cadmium lead tin selenide CdPbSnSe3 (No. 156) by GGA-PBEsol => V/N 25.7 Å3/atom
Ti2TaMo3 intermetallic (No. 65), +2% axial strain in the [100] direction by HSE => V/N 15.9 Å3/atom
NiWO4 (P2/c), -3% biaxial strain in the (100) plane by GGA-PBEsol (remark: not the ground state) => magnetic moment per atom 0.33 μ_B/atom
silver cadmium vanadium telluride Ag2CdVTe4 (No. 121) by PET-OMat-S (machine-learned potential) => V/N 32.4 Å3/atom
ZrTa2PdZn2 intermetallic (No. 107) by GGA-PBEsol (remark: doubtful: the cell and its end members may not have kept one structure) => alloy formation enthalpy from the P4/mmm parent compounds Zr3PdZn2 and Ta3PdZn2 19.72 meV per atom
CdGaAsS (No. 160) by HSE => calculated E_g (direct) 1.343 eV, harmonic average of the effective mass of holes over crystal directions 0.165 m₀
BeHgPb2As4 (I-42m) by r2SCAN+SOC => electronic DOS in a window of about ±0.2 eV centered on the Fermi energy 0.082 states/eV per atom
MoW3 (Immm), -2% biaxial strain in the (010) plane by GGA-PBEsol => calculated VBM–CBM gap 0.00 eV
barium calcium molybdenum oxide BaCaMo2O8 (No. 82) by HSE => ΔH_f -2.58 eV per atom
Ni3PdTl8 intermetallic (No. 221) by MS-PBEl (remark: doubtful) => electronic DOS in a window of about ±0.4 eV centered on the Fermi energy 0.533 states/eV per atom
magnesium silicide MgSi5 (No. 187) by mBEEF => ΔH_f 0.64 eV per atom
GaB3P2Sb2 (No. 35) by r²SCAN => isotropic shear modulus μ (Hill approximation) 82.63 GPa, Hill-averaged Young's modulus 196.8 GPa, VRH Poisson's ratio 0.191, hardness (Vickers, empirical estimate) 12.48 GPa, speed of sound (longitudinal, polycrystalline) 6.567 km s⁻¹, polycrystalline shear wave velocity 4.059 km s⁻¹
Fr2PI5 (I4mm) by GGA-PBEsol => V/N 46.5 Å3/atom
strontium tantalum niobium fluoride Sr2TaNbF14 (No. 6), -0.75% (001) biaxial strain by GGA-PBEsol (remark: without LO-TO splitting) => ω_max(Γ) 650 cm⁻¹
ZnSiS3 (R-3) by r2SCAN+D3(BJ)-ATM => V/N 17.9 Å3/atom
barium ruthenium thallium oxide Ba2RuTlO6 (No. 225) by optB88-vdW (remark: not the ground state) => V/N 15.0 Å3/atom
MgGe4O9 (No. 5) by HSE (remark: doubtful) => harmonic average of the effective mass of holes over crystal directions 6.968 m₀
ordered CdSe0.4Te0.6 (No. 119) by HSE => calculated VBM–CBM gap 1.35 eV [experimental value: CdSe0.4Te0.6 (alloy): band gap = 1.32 eV (minimum of gap versus composition)]
ordered MgS0.2Te0.8 (No. 44) by SCAN+rVV10 => calculated E_g (direct) 2.585 eV
VNb2 (I4/mmm) by r²SCAN => mass density 7.960 g/cm^3, average nearest-neighbor distance 2.739 angstrom, a-axis lattice constant 3.191 angstrom, length of lattice vector c 9.701 angstrom, mean bond length between the Nb site and its 8 nearest neighbours 2.796 angstrom
silver aluminum sulfide AgAlS2 (No. 156), +3% (0001) biaxial strain by HISS => calculated VBM–CBM gap 3.33 eV [experimental value: unstrained AgAlS2 (I-42d): band gap = 3.13 eV (single crystal, room-temperature gap)]
MoCu4Al3 intermetallic (No. 123), at the lattice parameters of MoRu4Al3 by r²SCAN => lowest optical phonon frequency at Γ (imaginary shown as negative) -31.36 cm⁻¹
Ti3C2Ge MAX phase, -1.6% (0001) biaxial strain by AM05 => electronic DOS in a window of about ±0.4 eV centered on the Fermi energy 0.317 states/eV per atom
SrCu2Ga3 intermetallic (No. 191) by PET-OMat-S (machine-learned potential) (remark: without LO-TO splitting) => ω_max(Γ) 216 cm⁻¹